Simulation summary

We ran mBJ on Zn2Ga3AlO8 (space group R-3m, rhombohedral) (sheared by +1.8% between the [1-100] and [0001] axes) (remark: doubtful) and found that its orientationally averaged effective hole mass (harmonic average) is 2.224 m0.

When L12 TiCo3 (space group Pm-3m, cubic) is calculated with LDA+SOC, the net spin moment is 0.09 μB/atom.

We ran r²SCAN+SOC on Na2Hg2CaBi2 (space group R-3m, rhombohedral) (ε_biax = +2% in the (0001) plane, all other strains zero) and found that its DOS within ~0.2 eV of E_F is 0.351 states/eV per atom.

We ran PET-MAD-S 1.6+D3(BJ) (machine-learned potential) on Na4ZnBi2 (space group R-3m, rhombohedral) and found that its formation energy is -0.38 eV per atom.

We ran DFT-PBEsol on Fe3GaN (space group Cmcm) (+1.5% biaxial strain in the (001) plane, other dimensions held) and found that its calculated electronic band gap is 0.00 eV.

When LiNCO (space group R3m, rhombohedral) is calculated with DFT-r2SCAN (remark: without LO-TO splitting), the maximum zone-center phonon frequency (no LO-TO splitting) is 2290 cm-1.

When Fe6PtNi (space group Fm-3m, cubic) is calculated with EAM (force field), the average volume per atom is 11.7 Å^3/atom.

When V2CoIrSi2 (space group P-4m2, tetragonal) (+2% uniaxial deformation along [110]) is calculated with DFT-HSE06, the average volume per atom is 14.2 Å^3/atom.

When Sr2CuAuO4 (space group C2/m) is calculated with DFT-PBEsol (remark: doubtful: two programs disagree under PBEsol), the CBM effective mass is 0.64 m0.

We ran TM on NaPtO6I (space group P312, trigonal) and found that its orientationally averaged effective hole mass (harmonic average) is 2.988 m0.

When InGa4P2As3 (space group Imm2, orthorhombic) ((001)-plane biaxial strain: -3%) is calculated with DFT-HSE06, the calculated lowest direct bandgap is 1.596 eV, the strain energy E_s is 17.03 meV per atom and the avg. in-plane stress (+ = tension) is -4.035 GPa.

When MgZrCo2 (space group Fm-3m, cubic) ((110)-plane biaxial strain: +1.5%) is calculated with DFT-r2SCAN, the crystal density is 6.625 g/cc, the mean distance to the closest neighbouring atom is 2.646 Å, the shortest Co nearest-neighbour distance is 2.646 Å, the longest Co bond length in the first coordination shell is 2.691 Å and the out-of-plane strain normal to (110) is -1.039 %.

When TaTiAl10 (space group R-3, rhombohedral) is calculated with DFT-r2SCAN, the DOS within ~0.4 eV of E_F is 0.421 states/eV per atom.

When Na2ScBiSe2S2 (space group P2/m) (+1.5% biaxial strain in the (001) plane) is calculated with LAK (remark: doubtful), the CBM effective mass is 0.89 m0.

When ZrBi2Sb (space group Cmc21, orthorhombic) is calculated with SCAN, the DOS within ~0.2 eV of E_F is 0.441 states/eV per atom.

When In3AlNAs3 (space group P3m1, trigonal) ((0001)-plane biaxial strain: +2.4%) is calculated with DFT-HSE06, the calculated electronic band gap is 0.00 eV.

When C2H12N12O4 (C2/c) is measured, the volume is 9.21 Å³/atom (173 K, diffraction). We ran rVV10 on C2H12N12O4 (space group C2/c, monoclinic) and found that its average volume per atom is 9.1 Å^3/atom.

We ran LAK on Cs2NaVI6 (space group P-3m1, trigonal) and found that its net spin moment is 0.20 μB/atom.

When SF6 (space group Im-3m) (at 6 GPa) is calculated with HSE06+D3 (remark: without LO-TO splitting), the maximum zone-center phonon frequency (no LO-TO splitting) is 924 cm-1.

When Mg2Cd2ZnTe5 (space group Imm2, orthorhombic) is calculated with DFT-PBEsol, the Im(ñ) at 193 nm is 2.364.

In the lab, YbZn2P2 (P-3m1) shows a volume of 19.02 Å³/atom (diffraction). We ran DFT-r2SCAN on YbZn2P2 (space group P-3m1, trigonal) and found that its average volume per atom is 18.4 Å^3/atom.

We ran DFT-HSE06 on Fr2AsOF5 (space group I4mm, tetragonal) and found that its calculated lowest direct bandgap is 5.260 eV.

We ran HSEsol on C2H8MgN2O4S2 (space group P21/c) and found that its calculated electronic band gap is 5.42 eV.

When Na2AlCoO4 (space group P2/m) is calculated with MACE-MPA-0 (machine-learned potential), the G_Hill is 68.74 GPa, the Hill-averaged Young's modulus is 164.8 GPa, the frequency of the highest optical mode at Γ in the computed cell is 525.4 cm-1, the ν (Hill average) is 0.199, the isotropic aggregate V_P is 6.684 km/s and the transverse wave speed c_T in a polycrystalline solid is 4.099 km/s.